Computed values

Calculations on Er2Mg3 (I4/mmm) (no spin) with PBE yield a volume of 26.0 Å³ per atom.
With r2SCAN, we obtain for LiMnIO6 (P312) a largest atomic moment of 2.47 μB, a magnetisation of 0.00 T and a lead of parallel spins over the best other order of -5.6 meV per magnetic atom.
Experiment gives K3Ag3As2 (R-3m) a volume of 27.64 Å³/atom (diffraction). Calculations on K3Ag3As2 (R-3m) with r2SCAN yield a volume of 27.6 Å³ per atom.
With PBE, we obtain for B7O9F3 (R3, #146) a density of 0.87 g/cm³ and a cohesive energy of 6.43 eV/atom.
Calculations on KCrHfO4 (Pm, #6) with r2SCAN+U yield a calculated least direct gap of 3.34 eV.
Calculations on Tl3MnFeS4 (P1, #1) with r2SCAN yield a largest atomic moment of 3.68 μB, a magnetisation of 0.00 T and a lead of parallel spins over the best other order of -402 meV per magnetic atom.
Calculations on CsCuF4 (I4/mcm, #140) with r2SCAN yield a calculated least direct gap of 2.09 eV.
With DD-r2SCANH with spin-orbit coupling, we obtain for GaAsO3 (R-3, #148) a calculated band gap of 6.11 eV.
Calculations on YSeCl (Pnma, #62) with HSE06 yield a calculated band gap of 2.07 eV.
Calculations on PtGeSe (Pca21, #29) with r2SCANh yield a calculated band gap of 1.00 eV.
Calculations on MoClF2 (I41/amd, #141) with r2SCAN+U yield a largest altermagnetic splitting of 0.48 eV, a mean altermagnetic splitting of 0.098 eV and a lead of the best altermagnetic order over the best other of 10.9 meV per magnetic atom.
With PBEsol, we obtain for La3Th4Sc4 (I4/mmm, #139) a density of 8.00 g/cm³ and a states at Fermi level of 1.61 per eV per atom.
With r2SCAN+D4, we obtain for IrAsTe (P213, #198) a volume of 19.7 Å³ per atom.
With vdW-DF-cx, we obtain for GaGeBr3 (R3c) an energy of formation of -0.52 eV per atom.
Calculations on rhombohedral LaWN3 with r2SCAN+D4 yield an energy of formation of -1.29 eV per atom.
With r2SCAN, we obtain for Na2CuFe3O8 (P1) a largest atomic moment of 3.86 μB and a magnetisation of 0.00 T.